Computed values

crystal & space group & system & theory & remark & result & lab value \\
\hline
MnO2 & Pa-3 & - & r²SCAN+U & - & cell volume per atom 9 A^3/atom & MnO2 (P42/mnm): volume = 9.25 Å³/atom (diffraction) \\
triclinic GeMn$_3$O$_{12}$Pr$_4$ & P$\bar{1}$ & - & r²SCAN+U & 4f moments left out & maximum on-site magnetic moment 4.04 Bohr magnetons; magnetisation μ$_{0M}$ 0.62 T; energy change from FM to the most stable non-FM ordering 18.8 meV per magnetic atom & - \\
Mn2SnSe4 & Cmmm & - & r²SCAN+rVV10 & - & net spin moment 0.0 Bohr magnetons per atom & - \\
orthorhombic AgGaSSe & Pna2$_1$ & - & PBE & - & calculated smallest direct gap 0.71 eV & AgGaSSe (alloy, I-42d): band gap = 2.33 eV (nanostructure, UV-vis absorption edge extrapolation) \\
β-Fe$_2$O$_5$P & - & - & r²SCAN+U & - & calculated smallest direct gap 0.52 eV & - \\
Li3Y2MnAs4 & P-3m1 & - & PBE & - & calculated electronic band gap 0.0 eV & - \\
orthorhombic AgBiCl$_2$Se & Cmcm & gap: HSE06, wavelength: 589, thickness: 500 & r²SCAN+rVV10 with independent particles and HSE06's gap & - & electronic contribution to the relative permittivity at the independent-particle level 6.77 & - \\
anti-Ruddlesden–Popper Bi$_2$Ca$_4$O & - & - & HSE06 & - & net spin moment 0.0 Bohr magnetons per atom & - \\
triclinic Cl$_3$OS & P1 & - & r²SCAN+D4 & - & formation enthalpy -0.5 eV per atom & - \\
Ca2CrOsO6 & R-3 & - & r²SCAN+U & - & ρ$_{calc}$ 6.20 g cm⁻³ & - \\
trigonal IIrTe & P3m1 & - & rev-vdW-DF2 & - & ρ$_{calc}$ 8.96 g cm⁻³; ΔE vs. competing phases 68 meV/atom & - \\
Ac2Fe2O3Se2 & I4/mmm & - & HSE06 & - & calculated smallest direct gap 2.89 eV & - \\
CuAlTeSe & Pnma & - & PBE & - & ρ$_{calc}$ 4.37 g cm⁻³; ΔE vs. competing phases 53 meV/atom; E$_{coh}$ per atom 3.43 eV per atom & - \\
monoclinic BiBr$_6$CsPb & P2$_1$ & gap: HSE06, wavelength: 589, thickness: 500 & r²SCAN+rVV10 & - & calculated E$_P$ at the smallest direct gap 0.64 eV & - \\
trigonal K$_4$Pt$_3$Sb$_2$ & P$\bar{3}$m1 & - & r²SCAN+rVV10 & - & formation enthalpy -0.5 eV per atom & - \\
rock-salt LiCl & Fm-3m & - & AFQMC on the volume (with the RPA's size correction and r²SCAN's curve) & - & B$_0$ (AFQMC) 35 GPa; volume from auxiliary-field quantum Monte Carlo 16.34 A^3/atom & bulk modulus = 29.8 GPa (rocksalt, 293 K), volume = 17.00 Å³/atom (diffraction) \\